Calculated properties

formula & symmetry & case & theory & result & observed \\
\hline
germanium(IV) oxide (GeO2) & #14 & - & PET-OMat-S+D3(BJ) (machine-learned potential) & lowest zone-center optical phonon frequency (negative if imaginary) 34.25 cm-1 & - \\
AlCoIrTi & #216 & under 16 GPa pressure & PBEsol+SOC & net magnetization 0.25 μB/atom & - \\
AgNi2PdTi8 & #139 & - & PBEsol & E_form -0.28 eV per atom & - \\
Hf2MoN4Ti & #10 & - & PBEsol & E_form -1.51 eV per atom & - \\
chromium diboride (CrB2) & #194 & - & PBEsol+DMFT & calculated bandgap 0.00 eV & CrB2 (P6/mmm): band gap = 0 eV (a metal, no gap) \\
CrSBr & Pmmn & - & rVV10 & net magnetization 1.00 μB/atom & saturation moment per atom = 0.9167 μB (orthorhombic layered van der Waals, single crystal, in a saturating field, magnetization) \\
AsBr2Cd2S4Sb & #8 & - & r2SCAN & directionally averaged hole effective mass (harmonic mean) 1.043 m0; highest zone-center phonon frequency of the computed cell 368.2 cm-1 & - \\
BaCdSn & #44 & - & rev-vdW-DF2 & cell volume per atom 33.2 A^3/atom & - \\